First-principles data

* HfMg<sub>3</sub>N<sub>6</sub>TiZr (space group C2): DFT-LDA (remark: doubtful: it includes the strain energy of another functional's geometry) formation energy -1.73 eV/atom
* corundum-type dimanganese trioxide: HSE calculated band gap 0.00 eV; vs experiment: Mn2O3 (ζ, perovskite, P-1): band gap 0.45 eV (direct)
* H<sub>4</sub>OY<sub>2</sub> (space group R-3m): GGA-PBEsol lowest optical phonon at the zone centre (negative if imaginary) 116.8 cm⁻¹
* ordered Ge<sub>0.5</sub>Si<sub>2.5</sub>N<sub>4</sub> (space group F-43m), ε_[111] = -1.6%, uniaxial: PET-OMat-S (machine-learned potential) volume 8.6 Å³/atom
* PtAg3Zn4 (space group P4/mmm): r²SCAN volume 15.2 Å³/atom
* Cd<sub>2</sub>CsKPo<sub>2</sub>S (space group Cm), under biaxial strain of +3.6% in the (001) plane, other dimensions fixed: r2SCANh calculated smallest direct gap 1.796 eV, energy relative to the unstrained cell 11.69 meV/atom, mean in-plane stress, positive in tension 1.290 GPa
* Ga<sub>2</sub>InP<sub>3</sub> (space group P6<sub>3</sub>mc): r²SCAN (remark: without LO-TO splitting) highest zone-center phonon frequency 386 cm-1
* Hf2Au2CuZnAl2 (space group P-4m2): PET-MAD-S 1.6 (machine-learned potential) volume 16.6 Å³/atom
* MgPdPtSi (space group F-43m): HSEsol density of states within about 0.2 eV of the Fermi level 0.299 states/eV per atom, mean Fermi velocity 10.60 10⁵ m/s, shear modulus (Hill average) 32.19 GPa, Young's modulus (Hill average) 90.95 GPa, elastic constant C11 201.0 GPa, elastic constant C12 160.0 GPa
* AgS<sub>2</sub>Sc (space group C2): PET-OMat-S+D3(BJ) (machine-learned potential) lowest optical phonon at the zone centre (negative if imaginary) 51.67 cm⁻¹, mean lattice thermal conductivity at 300 K 1.707 W/(m K), mean lattice thermal conductivity at 300 K with a single isotope of each element 1.709 W/(m K)
* CdHg<sub>2</sub>S<sub>3</sub>SeZn (space group Pm): HSE highest zone-centre vibration of the computed cell 301.9 cm⁻¹, energy of mixing from Cd3ZnS3Se and Hg3ZnS3Se in the Pm structure -0.024 meV/atom
* Ag<sub>4</sub>CuSi (space group P4/mmm): PET-OMat-S (machine-learned potential) shear modulus (Hill average) 17.98 GPa, Young's modulus (Hill average) 50.26 GPa, elastic constant C11 107.5 GPa, elastic constant C12 66.52 GPa, elastic constant C13 71.79 GPa, elastic constant C33 100.7 GPa
* O<sub>4</sub>Zr<sub>3</sub> (space group I4/mmm): N12 density of states within about 0.2 eV of the Fermi level 0.211 states/eV per atom
* Al<sub>2</sub>BGaN<sub>4</sub> (space group Pm): PET-OMAD-S (machine-learned potential) formation energy -1.04 eV/atom
* Cu<sub>2</sub>TaW (space group P-6m2): EAM (force field) lowest optical phonon at the zone centre (negative if imaginary) 38.99 cm⁻¹
* VRh (space group P4/mmm): HSE formation energy -0.47 eV/atom
* Al<sub>4</sub>As<sub>3</sub>InNP (space group Cm): r²SCAN lowest optical phonon at the zone centre (negative if imaginary) 79.95 cm⁻¹
* PtSn2 (space group I4/mcm): HSEsol+SOC volume 20.2 Å³/atom; vs experiment: PtSn2 (Fm-3m): volume 22.19 Å³/atom (diffraction)
* WPtNi2 (space group I-4m2): GGA-PBEsol volume 12.7 Å³/atom
* platinum (space group R-3m): r²SCAN density of states within about 0.2 eV of the Fermi level 1.712 states/eV per atom, mean Fermi velocity 3.749 10⁵ m/s, Drude plasma energy (mean over directions) 7.610 eV, Drude plasma energy (in the basal plane) 8.136 eV, Drude plasma energy (along c) 6.431 eV, resistivity times mean free path, ρλ (mean over directions) 4.439 10⁻¹⁶ Ω m²; vs experiment: Pt (Fm-3m): plasma energy 6.6 eV (300 K, infrared Drude fit); Pt (fcc, Fm-3m): plasma energy 5.15 eV (optical)
* BiNaTe<sub>2</sub> (space group R3m), at the lattice parameters of InBiTe<sub>2</sub>: r²SCAN calculated band gap 1.27 eV
* AlAs<sub>4</sub>Ga<sub>5</sub>P<sub>2</sub> (space group R3): DFT-LDA volume 21.5 Å³/atom
* ordered Ba<sub>0.25</sub>Sr<sub>0.75</sub>O (space group Pm-3m): r²SCAN density 5.260 g/cm³, mean distance to the nearest neighbour 2.636 Å, lattice constant a 5.272 Å, mean distance from Ba to its 6 nearest neighbours 2.636 Å, mean distance from Sr to its 6 nearest neighbours 2.636 Å
* Cs<sub>3</sub>Po<sub>2</sub>S<sub>2</sub>Ta (space group Fmm2): revM06 calculated band gap 3.84 eV